Simulation summary

Crystal	Symmetry	System	Theory	Remark	Result	expt.
Ag₃AuI₄	P3m1	(0001) plane strained biaxially by -1%	PBE+D3(BJ)	-	cell volume per atom 30.3 A^3/atom	-
Ti₂CoNiSi₂	Amm2	(010) plane strained biaxially by -1.5%	DFT-PBEsol	-	average DOS within approximately ±0.4 eV of the Fermi level 0.718 states/eV per atom; strain energy 6.424 meV per atom; mean in-plane normal stress in the tension-positive convention -5.528 GPa	-
ZrTi3CrN5	I4mm	-	DFT-r2SCAN	doubtful: it includes the strain energy of another functional's geometry	formation energy -1.67 eV/atom	-
PZT 50/50	Amm2	(001) plane strained biaxially by -2.25%	DFT-PBE	-	unit-cell parameter a 3.923 Å; cell parameter along the b axis 7.826 Å; volumetric mass density 7.237 g/cm3; average nearest-neighbor distance 2.027 Å; shortest center-to-vertex distance in the Pb coordination polyhedron 2.453 Å; maximum distance from Pb to its first-shell neighbors 3.009 Å	-
cubic double perovskite strontium magnesium molybdate	-	-	DFT-PBEsol	-	computed smallest direct gap 2.075 eV	Sr2MgMoO6 (I4/m): band gap = 2.7 eV (powder, diffuse reflectance)
Nb₃Ag	Pm-3m	fixed Zr₃Ag cell	DFT-PBEsol	-	average DOS within approximately ±0.2 eV of the Fermi level 1.574 states/eV per atom; average Fermi velocity 3.097 10⁵ m/s	-
rock-salt HfC	Fm-3m	-	DFT-PBEsol	-	average DOS within approximately ±0.2 eV of the Fermi level 0.144 states/eV per atom; unscreened plasma energy averaged over polarisation directions 3.541 eV; direction-averaged ρλ 27.13 10⁻¹⁶ Ω m²	-
HfTa₃O₈	Pmmm	ε_[010] = -1.5%, uniaxial	PET-MAD-S 1.6 (machine-learned potential)	-	strain energy 3.115 meV per atom; uniaxial normal stress (compression negative) -5.774 GPa	-
Ag3Cu3SnSb	Pmm2	-	r2SCAN+D3(BJ)	-	average DOS within approximately ±0.2 eV of the Fermi level 0.200 states/eV per atom	-
Na₂AgNiF₆	P2₁/c	-	PBE+U	-	cell volume per atom 13.2 A^3/atom	-
YAg₄In	F-43m	(001) plane strained biaxially by -1.5%	DFT (LDA)	doubtful	average DOS within approximately ±0.2 eV of the Fermi level 0.087 states/eV per atom	-
wurtzite gallium arsenide	-	-	PET-MAD-S 1.6 (machine-learned potential)	-	speed of sound (shear waves, polycrystal) 2.768 km/s; θD from the mean sound velocity 322.0 K	GaAs (F-43m): transverse speed of sound = 3.35 km/s (300 K); GaAs (zincblende, F-43m): Debye temperature = 344 K (300 K)
spinel zinc indate	Fd-3m	ε_[111] = +2%, uniaxial	DFT-r2SCAN	doubtful	orientationally averaged effective hole mass (harmonic average) 1.606 m_e	-
SnPb₃S₄	Cmmm	external pressure of 6 GPa	DFT-PBEsol	-	maximum distance from S to its first-shell neighbors 2.890 Å; ΔV/V0 -8.099 %	-
cadmium metavanadate	C2/m	fixed ZnV₂O₆ cell	DFT-PBE	-	orientationally averaged effective hole mass (harmonic average) 2.151 m_e	-
GePb₅C₂	R3m	-	PET-MAD-S 1.6 (machine-learned potential)	-	shear modulus (VRH average) 6.66 GPa; Young's modulus E in the Hill approximation 18.90 GPa; C11 62.34 GPa; C12 30.08 GPa; C13 25.43 GPa; C33 66.18 GPa	-